crystal & space group & case & method & remark & result & observed \\
\hline
trigonal Mg$_{2}$ZnO$_{3}$ (10$\bar{1}$0) surface & P$\bar{3}$m1 & 7.8 Å film & PET-MAD-S 1.6 (machine-learned potential) & - & specific surface energy 2.86 J/m^2 & - \\
tetragonal SrLaGaO$_{4}$ (100) surface & I4mm & 9.6 Å film & LAK & - & ionisation energy 4.65 eV & - \\
trigonal CdMnTe$_{2}$ & P$\bar{3}$m1 & - & PBE & - & V/N 26.8 A^3/atom & - \\
trigonal Zn$_{3}$In$_{2}$S$_{6}$ & P3m1 & substitutional Cu impurity at the Zn site (CuZn) (site 3 of 3), 1 in 9 & r2SCAN+D3(BJ) & doubtful & calculated widest gap in the density of states around E$_{F}$ 1.103 eV & undoped Zn3In2S6 (P3m1): band gap = 2.8 eV (optical absorption) \\
orthorhombic Ti$_{2}$AlSi$_{3}$ (010) surface & Amm2 & 3.6 Å film & PBEsol & - & specific surface energy 2.24 J/m^2 & - \\
cubic ordered AlAs$_{0.25}$P$_{0.75}$ & P$\bar{4}$3m & neutral interstitial As ($\mathrm{As_{i}}$), 32-atom cell & PBEsol & doubtful: the moment doesn't fit the electron count, so bands are partly filled on this k-mesh & total magnetization of the cell 0.849 Bohr magnetons; largest on-site spin moment 0.114 Bohr magnetons & - \\
6H-ZnS (10$\bar{1}$0) surface & P6$_{3}$mc & 10.8 Å film & HSE06@PBE & - & calculated band gap 2.24 eV & bulk ZnS (6H, P63mc): band gap = 3.84 eV \\
tetragonal WGeSi & I4mm & neutral N interstitial defect ($\mathrm{N_{i}}$), 27-atom cell, from the pure elements & PBE & doubtful: it includes the strain energy of another functional's geometry & ΔE$_{f}$ 2.34 eV & - \\
wurtzite AlP & - & substitutional S impurity at the P site (SP), 1 in 18 & PBEsol & - & lattice parameter a 3.875 Å; unit-cell edge length c 6.296 Å; average nearest-neighbor distance at the 4-coordinate dopant site 2.427 Å; ΔV$_{atom}$/V$_{atom}$ -0.295 % & - \\
Ge$_{2}$NBr & - & two-dimensional (2D) nanosheet & SevenNet-0 (machine-learned potential) & - & ΔH$_{f}$ -0.15 eV per atom & - \\
monoclinic La$_{2}$SO$_{6}$ (001) surface & C2/c & 4.0 Å film & PBE & - & calculated direct band gap 4.784 eV & bulk La2SO6 (monoclinic, C2/c): band gap = 5.3 eV \\
tetragonal ordered Ga$_{0.5}$Al$_{0.5}$P & P$\bar{4}$m2 & - & r²SCAN & - & V/N 20.4 A^3/atom & - \\
monoclinic ordered Sn$_{0.2}$Ge$_{0.7}$Si$_{0.1}$ & Cm & - & PBE & - & lattice parameter a 7.249 Å; cell length b 4.185 Å; unit-cell edge length c 17.23 Å & - \\
orthorhombic ZrGe$_{2}$O$_{6}$ & C222 & - & MACE-MPA-0 (machine-learned potential) & - & largest normal-mode wavenumber at the simulation cell's Brillouin-zone center 871.1 1/cm & - \\
monoclinic PdNi$_{3}$Si$_{4}$ & P2$_{1}$/m & - & PET-OMat-S (machine-learned potential) & - & ΔH$_{f}$ -0.47 eV per atom & - \\
tetragonal ordered In$_{0.8}$Al$_{0.2}$P & I$\bar{4}$ & - & PBEsol & - & lattice parameter a 9.152 Å; unit-cell edge length c 5.793 Å & - \\
monoclinic Al$_{4}$GeO$_{8}$ & C2/m & - & PBEsol & without LO-TO splitting & highest optical phonon frequency at Γ 879 1/cm & - \\
orthorhombic ZrNb$_{3}$ (100) surface & Cmmm & 11.5 Å film & PBEsol & - & specific surface energy 2.19 J/m^2 & - \\
CrAsBr & P3m1 & sheet, 1 layer & rev-vdW-DF2 & - & largest on-site spin moment 2.453 Bohr magnetons & - \\
trigonal ordered Ge$_{0.25}$Si$_{0.75}$ & P3m1 & neutral Si-site vacancy (VSi) (next to 1 Ge and 3 Si), under -1.5% of biaxial strain in the (0001) plane, 36-atom cell & PBE & - & calculated E$_{LUMO}$ − E$_{HOMO}$ 0.000 eV & - \\
tetragonal ordered Sn$_{0.25}$Si$_{0.25}$Ge$_{0.5}$ & P$\bar{4}$m2 & neutral antisite Si on the Ge sublattice (SiGe), 32-atom cell & PBE & - & average displacement of first-nearest-neighbor atoms away from the defect site -0.043 Å; maximum atomic displacement in the host lattice 0.046 Å & - \\
L10 CoPt (110) surface & P4/mmm & 7.5 Å film & PBEsol & - & specific surface energy 2.58 J/m^2 & - \\
A15 Nb$_{3}$Pb & Pm$\bar{3}$n & substitutional Sb impurity at the Pb site (SbPb), 1 in 8 & PBEsol & - & substitutional energy -1.60 eV & - \\
rhombohedral MgZnGe$_{2}$O$_{6}$ & R3 & substitutional Cd impurity at the Zn site (CdZn), 1 in 4 & HSE06@PBE & - & calculated widest gap in the density of states around E$_{F}$ 4.214 eV; calculated E$_{LUMO}$ − E$_{HOMO}$ 4.214 eV & - \\